Simulation summary

Crystal & Symmetry & Case & Method & Result & measured \\
\hline
Kr & P63/mmc & - & GW (G₀W₀@r²SCAN) & calculated smallest direct gap 11.68 eV & Kr (Fm-3m): band gap 11.6 eV (exciton series limit in absorption and reflection) \\
Mo1 Si2 V2 & P4/mbm & - & DFT-PBEsol & volume 13.2 Å³/atom & - \\
C2 Nb1 Zr1 & P-3m1 & - & r²SCAN+SOC & volume 12.1 Å³/atom & - \\
Pb5 S2 Se1 Te2 & C2/m & - & DFT-r2SCAN & volume 30.3 Å³/atom & - \\
Ruddlesden-Popper Ca3Ti2O7 & - & - & DFT-r2SCAN & volume 12.0 Å³/atom & - \\
Al1 Mn2 Pb1 & P4/mmm & - & optB86b-vdW & density of states within about 0.2 eV of the Fermi level 0.609 states/eV per atom; mean Fermi velocity 3.654 10⁵ m/s; spin polarisation near the Fermi level -21.34 % & - \\
Ga7 P5 Sb2 & R3m & - & OFR2 & volume 22.2 Å³/atom & - \\
Co6 Mn5 Si1 & Immm & +1.5% biaxial strain in the (001) plane & PBEsol+DMFT & largest lasting moment of a d shell in the paramagnet 3.286 μB; largest instantaneous moment of a d shell 3.501 μB & - \\